{"formula": "wurtzite aluminum nitride", "experiment": "volume 10.43 Å³/atom (diffraction)", "xc": "DFT-PBEsol", "V/N [Å³/atom]": 10.5}
{"formula": "ZrAg5Sn2", "sg": "Pmm2", "case": "-1% biaxial strain in the (100) plane", "xc": "PET-OMAD-S (machine-learned potential)", "remark": "doubtful: it relaxed to a cell whose proportions differ from the given one's by over 8%", "V/N [Å³/atom]": 18.5}